Simulation summary

MgCd2S2Te (P3m1), +1.5% biaxial strain in the (0001) plane | SevenNet-l3i5 (machine-learned potential) | strain-induced change in total energy: 3.012 meV per atom | avg. in-plane stress (+ = tension): 1.121 GPa
L12 TiRh3 | PBEsol (remark: without LO-TO splitting) | highest optical phonon frequency at Γ: 225 cm⁻¹
ordered Sc2Se1.75S1.25 (C2) | PBEsol | average volume per atom: 22 A^3/atom
copper aluminum gallium oxide (Cu2AlGa3O8) (R-3m) | r²SCAN (remark: doubtful: the cells may differ in a second way, such as a distortion that only some of them made, so their differences needn't come from the stated change) | density: 5.777 g/cc
intermetallic CaAg2 (Imma), -1.5% biaxial strain in the (010) plane | PBEsol | average volume per atom: 22 A^3/atom [experiment: unstrained CaAg2 (Imma): volume 23.05 Å³/atom (diffraction)]
AlGa3P2Bi2 (C2) | HSE06 | average distance from Al to its 2 nearest neighbors: 2.391 Å | average distance from Ga to its 2 nearest neighbors: 2.399 Å
corundum-type V2O3 (R-3c) | PBEsol+DMFT | largest long-lived d-shell local moment in the paramagnetic state: 1.620 μB | largest instantaneous d-shell moment m_inst: 2.059 μB | quasiparticle mass enhancement 1/Z: 4.841
Ba2Ag2AsSb (P-6m2) | B3LYP | calculated E_g (direct): 0.573 eV
lanthanum copper carbide (LaCuC2) (Amm2) | PBEsol (remark: doubtful) | unit-cell parameter c: 6.271 Å
Sn4SSe7 (P3m1) | optB88-vdW | hole effective mass (harmonic mean over directions): 0.562 m₀
BeZn4Se5 (I-4) | HSE06 | calculated energy band gap: 2.9 eV
h-MgO, at 8 GPa | HSE06+BSE | 589 nm refractive index with excitonic contributions included: 1.776 [experiment: MgO (periclase, Fm-3m) at ambient pressure: refractive index 1.74 (visible light)]